Compound	Symmetry	System	Theory	Remark	Result	observed
monoclinic Au9Mg	P2/m, monoclinic	(110) slab	r2SCAN	-	surface energy 0.71 J/m^2	-
SrCoN	Cmcm	-	r2SCAN+rVV10	-	largest atomic magnetic moment 1.41 Bohr magnetons; saturation magnetic polarisation J_s 0.00 T	-
rhombohedral BaMg2S3O12	R-3c, rhombohedral	(01-12) slab	r2SCAN	-	surface energy 0.56 J/m^2	-
tetragonal TlBiAs2O8	I-4m2, tetragonal	-	r2SCAN+rVV10	-	volume 13.6 A^3/atom	-
L-antimony(III) oxyfluoride	-	-	r2SCAN	-	volume 16.9 A^3/atom	volume 16.62 Å³/atom (diffraction)
tetragonal thorium oxytelluride (ThOTe)	P4/nmm, tetragonal	-	LDA	-	density ρ 10.09 g/cm^3; DOS at the Fermi level 0.01 per eV per atom	density 9.72 g/cm³ (PbFCl type, X-ray density, X-ray diffraction)
tetragonal Pd2YP2	I4/mmm, tetragonal	-	r2SCAN	-	total magnetic moment per atom 0.00 μB per atom	-
trigonal cesium hexafluoroplatinate(IV) (Cs2PtF6)	P-3m1, trigonal	-	r2SCAN	-	density ρ 5.66 g/cm^3; ΔE vs. competing phases -70 meV per atom; cohesion energy 3.75 eV atom⁻¹	-
ScZrNi2Pb2	P21/m	-	r2SCAN	-	enthalpy of formation -0.33 eV atom⁻¹	-
orthorhombic ordered W0.75Mo0.25C	Imm2, orthorhombic	(001) slab	learned potential, on a structure that it relaxed and DFT didn't	-	MLIP adsorption energy of N (MLIP-relaxed structure, no DFT relaxation) -1.27 eV	-
rhombohedral Pa3O4N2Cl	R-3m, rhombohedral	(0001) slab, alternative termination	PBE	may be polar	surface energy 0.86 J/m^2	-
Hg recoil in AlP under −1.6% strain	-	-	VASP (LDA)	-	displacement threshold energy 10.5 eV; e-beam energy at the onset of atomic displacement 605 keV; formation energy E_f of the Frenkel pair 5.19 eV; ΔV_rel of the defect pair -7.20 Å³	-